According to vdW-DF-cx, TiCrN2 (P3m1) (+1.5% uniaxial strain along [0001]) has a magnetization M of 0.56 μB per atom. According to Stillinger-Weber (force field), ordered Cd0.75Hg0.25Te (P-43m) ((001) in-plane biaxial strain of +1%) has an atomic volume of 34.2 Å³ per atom. According to PET-OMAD-S (machine-learned potential), YGaGe (yttrium gallium germanide) (P-62m) has an incompressibility of 70 GPa. At the PBEsol level, ordered LiTa0.5Nb0.5O3 (R-3) (uniaxially strained by -2.4% along [0001]) shows a cell parameter a of 5.207 Å, a length of lattice vector c of 13.40 Å, a D_calc of 6.078 g/cc, an average nearest-neighbor distance ⟨d_NN⟩ of 1.979 Å, a minimum distance from Ta to its nearest neighbors of 1.978 Å and a first-shell Ta bond distance (max.) of 1.978 Å. According to GW (G0W0@PBE), YScInN3 (yttrium scandium indium nitride) (P3m1) has a calculated energy band gap of 2.01 eV. According to revPBE, cubic Laves phase lanthanum dialuminide (6 GPa) has a calculated energy band gap of 0.00 eV. Experiment gives LaAl2 (Fd-3m) at ambient pressure a band gap of 0 eV (a metal, no gap). According to r2SCAN, HfSnPtSe6 (hafnium tin platinum selenide) (P3m1) (keeping the HfTiPtSe6 lattice) has a calculated energy band gap of 0.00 eV. At the PET-OMAD-S+D3(BJ) (machine-learned potential) level, KNaPt4Se3S3 (Cm) (-1.6% biaxial strain in the (001) plane) shows an atomic volume of 20.6 Å³ per atom. According to PBE, ordered In0.25Sc0.5Al0.25N (P-4m2) (uniaxially strained by -2.25% along [100]) has a harmonic mean of the directional hole effective masses of 1.056 m0, an energy relative to the unstrained structure of 3.478 meV/atom and a uniaxial normal stress (compression negative) of -3.580 GPa. At the SCAN level, Ba2YCu3O8 (P4/mmm) shows a density of states N(E) averaged over approximately E_F ± 0.4 eV of 0.415 states/eV per atom. At the PET-OMat-S (machine-learned potential) level, ordered MgS0.4Se0.4Te0.2 (I-4m2) (remark: without LO-TO splitting) shows a maximum zone-center phonon frequency (no LO-TO splitting) of 344 1/cm. At the MACE-MPA-0 (machine-learned potential) level, Pb5Ge2Si5 (P3m1) (2 GPa) shows an atomic volume of 26.7 Å³ per atom. At the PET-OMat-S (machine-learned potential) level, Y2Sc2InN5 (yttrium scandium indium nitride) (R3m) shows an atomic volume of 13.1 Å³ per atom. At the r2SCAN level, CuZnO2 (copper zinc oxide) (P-6m2) shows a calculated energy band gap of 0.00 eV. At the Stillinger-Weber (force field) level, wurtzite cadmium sulfide (P6_3mc) shows a softest optical mode frequency at q = 0 (negative if unstable) of 96.48 1/cm. According to GW (G0W0@PBE), BiSbO4 (Cmmm) (+0.8% uniaxial strain along [010]) has a calculated smallest valence-to-conduction band gap at the same k-point of 2.743 eV. At the RPBE level, IrRhCo2 (R-3m) (remark: doubtful: it includes the strain energy of another functional's geometry) shows an E_f of 0.10 eV per atom. At the PBEsol level, intermetallic NiTi2 (Fm-3m) shows an E_f of 0.06 eV per atom. Measurements on NiTi2 (Fd-3m) find a formation enthalpy of -83.68 kJ/mol (298 K). At the PBEsol level, ordered Mg0.25Cd0.5Zn0.25O (Pm) (uniaxially strained by +2% along [001]) shows a conduction-band effective mass of 0.14 m0. According to PET-OMat-S (machine-learned potential), cubic lithium iodide (1 GPa) has an atomic volume of 26.0 Å³ per atom. In experiments on LiI (Fm-3m) at ambient pressure, the volume is 27.00 Å³/atom (diffraction). At the PBEsol0 level, SrCeO3 (strontium cerate) (P3m1) ((0001) in-plane biaxial strain of -3%) shows a calculated energy band gap of 4.38 eV. At the optB88-vdW level, Sb4NBr (P3m1) shows an atomic volume of 26.8 Å³ per atom. At the PBE level, ordered Hf0.5Zr0.5SnS4 (C2/m) (uniaxially strained by +0.5% along [010]) shows a conduction-band effective mass of 0.19 m0. At the r2SCAN+D3(BJ) level, Hf3Ta2Se8Te2 (P3m1) (1 GPa) shows a cell parameter a of 3.655 Å, a length of lattice vector c of 31.23 Å, a D_calc of 8.200 g/cc, an average nearest-neighbor distance ⟨d_NN⟩ of 2.654 Å, a minimum distance from Ta to its nearest neighbors of 2.621 Å and a first-shell Ta bond distance (max.) of 2.622 Å.